{"formula": "tetragonal Y3Ga", "sg": "P4/mmm, No. 123", "xc": "LDA (VWN)", "DOS within ~0.2 eV of EF [states/eV per atom]": 1.175, "⟨vF⟩ [10⁵ m/s]": 2.443}
{"formula": "tetragonal CdCu4", "sg": "I4/m, No. 87", "xc": "DFT (PBEsol)", "minimum optical phonon frequency ω_min at the Γ point (imaginary modes negative) [1/cm]": 121.5}
{"formula": "tetragonal MgHgTe2", "sg": "P-4m2, No. 115", "xc": "DFT (PBEsol)", "maximum phonon frequency at Γ (simulation cell) [1/cm]": 251.8, "mixing energy relative to HgTe and MgTe in the F-43m structure [meV/atom]": 14.21}
{"formula": "hexagonal WSi2", "case": "under uniaxial strain of +0.5% in the [1-100] direction", "xc": "DFT (r2SCAN)", "remark": "without LO-TO splitting", "highest optical phonon frequency at Γ [1/cm]": 423, "measured": "WSi2 (I4/mmm): highest zone-centre phonon 450 cm⁻¹ (film, Raman scattering)"}
{"formula": "rhombohedral CsKS", "sg": "R-3m, No. 166", "case": "using the CsRbS cell parameters", "xc": "RS-DDH", "theoretical minimum vertical band gap [eV]": 4.048}
{"formula": "monoclinic SrScCuTe3", "sg": "P2_1/m, No. 11", "xc": "DFT (PBEsol)", "minimum optical phonon frequency ω_min at the Γ point (imaginary modes negative) [1/cm]": 35.04}
{"formula": "trigonal Re3MoSe2Te6", "sg": "P3m1, No. 156", "xc": "rVV10", "DOS within ~0.4 eV of EF [states/eV per atom]": 0.671, "spin polarization around the Fermi energy [%]": 14.47, "maximum local spin moment [μ_B]": 0.647}
{"formula": "trigonal InAuZrCl6", "sg": "P3m1, No. 156", "xc": "SCAN", "ΔEf [eV atom⁻¹]": -1.35}